2H-SnS2 (P-3m1), sheet, 4 layers | PBE0@PBE | computed E_g^dir 3.180 eV [experiment: bulk SnS2 (P-3m1): smallest direct gap = 2.88 eV (optical measurement)]